{"formula": "Ti2SnN3Br", "sg": "P4/mmm", "case": "(110) surface, 4.3 Å film", "xc": "PBE", "remark": "doubtful: it includes the strain energy of another functional's geometry", "surface formation energy [J m⁻²]": -0.32}
{"formula": "BaSrTi2O6", "sg": "R3m", "case": "neutral Ti vacancy (site 2 of 2), 30-atom cell", "xc": "PBE", "remark": "doubtful", "M_tot per cell [μB]": 4}
{"formula": "TiZrPb2O6", "sg": "Pm, #6", "case": "neutral titanium self-interstitial (Ti_i), 30-atom cell", "xc": "PBE", "remark": "doubtful: the moment doesn't fit the electron count, so bands are partly filled on this k-mesh", "M_tot per cell [μB]": 1.5, "highest spin magnetic moment among all atomic sites [μB]": 0.406}
{"formula": "face-centered cubic Li", "xc": "PBE", "V/N [A^3/atom]": 19.7, "experimental value": "volume = 21.35 Å³/atom (diffraction)"}
{"formula": "W3Nb5C8", "sg": "I4/mmm, #139", "xc": "RPBE", "V/N [A^3/atom]": 11.2}
{"formula": "NbSe2", "case": "two-dimensional crystal", "xc": "PBE", "electron work function [eV]": 5.50}
{"formula": "PbLi2GeS4", "sg": "I-42m, #121", "xc": "HSE06@PBE", "calculated band gap [eV]": 3.03, "experimental value": "band gap = 2.41 eV"}
{"formula": "1T-TaSe2", "case": "two-dimensional crystal, 1 layer", "xc": "LDA", "electronic DOS in a window of about ±0.2 eV centered on the Fermi energy [states/eV per atom]": 0.620}
{"formula": "4H-SiC", "case": "(10-10) slab, 10.7 Å film, hydrogen-capped", "xc": "PBEsol", "surface formation energy with respect to the bulk and H2 molecules [J m⁻²]": -0.018}
{"formula": "B20 RuSi", "case": "neutral silicon vacancy (V_Si), 32-atom cell", "xc": "PBEsol", "mean outward displacement of first-shell atoms from the defect site [Å]": -0.040, "largest displacement of a host atom [Å]": 0.103}
{"formula": "AlIn4P2As3", "sg": "C2, #5", "case": "(100) slab, 18.7 Å film", "xc": "PET-OMAD-S (machine-learned potential)", "surface formation energy [J m⁻²]": 0.86}
{"formula": "α-Ga2O3", "sg": "R-3c, #167", "case": "(0001) slab, 4.5 Å film", "xc": "AM05", "calculated band gap [eV]": 2.50, "experimental value": "bulk Ga2O3 (α, corundum, R-3c): band gap = 5.1 eV"}
{"formula": "CrTiC2", "sg": "R-3m, #166", "xc": "revTPSS", "remark": "doubtful: the average over energy may be far from the value at the Fermi level itself, and can even change the other way", "electronic DOS in a window of about ±0.4 eV centered on the Fermi energy [states/eV per atom]": 0.556}
{"formula": "Pt3IrGe2Si2", "sg": "Pm, #6", "xc": "revPBE", "remark": "doubtful: it includes the strain energy of another functional's geometry", "enthalpy of formation [eV atom⁻¹]": -0.56}
{"formula": "InAgSSe", "sg": "R3m, #160", "case": "(11-20) slab, 7.7 Å film", "xc": "LDA", "valence band maximum below the vacuum level [eV]": 5.64}
{"formula": "Ga2TeS", "case": "two-dimensional crystal", "xc": "PBE", "remark": "doubtful", "valence band maximum below the vacuum level [eV]": 5.52}
{"formula": "beta-Si3N4", "case": "neutral silicon vacancy (V_Si), 28-atom cell", "xc": "PBE", "calculated HOMO-LUMO energy gap ΔEHL [eV]": 0.000}
{"formula": "BiSbTe3", "sg": "R3m, #160", "case": "two-dimensional crystal, 1 layer", "xc": "PBEsol+D3(BJ)", "remark": "doubtful: it includes the strain energy of another functional's geometry", "enthalpy of formation [eV atom⁻¹]": -0.01}
{"formula": "VO2(R)", "case": "tantalum substituting for vanadium (Ta_V), 1 in 8", "xc": "PBEsol", "electronic DOS in a window of about ±0.4 eV centered on the Fermi energy [states/eV per atom]": 0.467, "spin polarization around the Fermi energy [%]": 76.35, "M_tot per cell [μB]": 7.982, "highest spin magnetic moment among all atomic sites [μB]": 1.205}
{"formula": "B2CTe", "sg": "R3m, #160", "case": "two-dimensional crystal, 1 layer", "xc": "LDA", "electronic DOS in a window of about ±0.2 eV centered on the Fermi energy [states/eV per atom]": 0.370}
{"formula": "monoclinic GaTe", "sg": "C2/m, #12", "case": "two-dimensional crystal, 1 layer", "xc": "PBE0@PBE", "valence band maximum below the vacuum level [eV]": 5.61, "experimental value": "GaTe (C2/m): ionisation energy = 4.95 eV"}
{"formula": "GaInNAs", "sg": "R3m, #160", "case": "(11-20) slab, 5.4 Å film", "xc": "PET-MAD-S 1.6 (machine-learned potential)", "surface formation energy [J m⁻²]": 0.21}
{"formula": "NaGeNO", "sg": "Pca21, #29", "xc": "MACE-MPA-0+D3(BJ) (machine-learned potential)", "frequency of the lowest Γ-point optical mode (negative values denote imaginary frequencies) [1/cm]": 112.7}
{"formula": "dhcp Al", "case": "(10-10) slab, 7.4 Å film", "xc": "r2SCAN", "remark": "doubtful: it includes the strain energy of another functional's geometry", "surface formation energy [J m⁻²]": 0.92, "experimental value": "Al (Fm-3m): mean surface energy = 0.98 J/m² (crystal-vapor)"}